Relaxed structures from a DFT study of 2H-MoTe2 (P63/mmc) with Re on 12.5% of the Mo sites (1.6×10²¹ cm⁻³); bulk layered crystal, periodic array of neutral dopants, at the undoped r2SCAN+rVV10 lattice

They can include metastable forms, forms that only their symmetry keeps from distorting, and reference structures, such as a clean host or a free molecule. Many lattices were held, and may come from another functional.

A doped cell (Mo7ReTe16, net moment 1 μB), relaxed in r2SCAN+rVV10 on the undoped crystal's lattice:
{"group": "Amm2", "cell": {"a": 14.181, "b": 7.084, "c": 12.271}, "sites": [["Mo", "2a", 0, 0, 0.6703], ["Mo", "2b", 0.5, 0, 0.3334], ["Mo", "2b", 0.5, 0, 0.8327], ["Mo", "4d", 0, 0.2437, 0.4109], ["Mo", "4e", 0.5, 0.2498, 0.5836], ["Re", "2a", 0, 0, 0.1851], ["Te", "4c", 0.1276, 0, 0.8344], ["Te", "4c", 0.1329, 0, 0.3383], ["Te", "4c", 0.3729, 0, 0.6664], ["Te", "4c", 0.3733, 0, 0.1667], ["Te", "8f", 0.1213, 0.2422, 0.0856], ["Te", "8f", 0.3735, 0.2497, 0.9168]]}

A doped cell (Mo7ReTe16), relaxed in r2SCAN+rVV10 on the undoped crystal's lattice:
{"group": "P-6m2", "cell": {"a": 7.084, "c": 14.181}, "sites": [["Mo", "1f", "2/3", "1/3", 0.5], ["Mo", "3j", 0.5084, 0.0167, 0], ["Mo", "3k", 0.1661, 0.3322, 0.5], ["Re", "1a", 0, 0, 0], ["Te", "2g", 0, 0, 0.3728], ["Te", "2i", "2/3", "1/3", 0.1327], ["Te", "6n", 0.0003, 0.5002, 0.3734], ["Te", "6n", 0.1661, 0.3322, 0.1237]]}
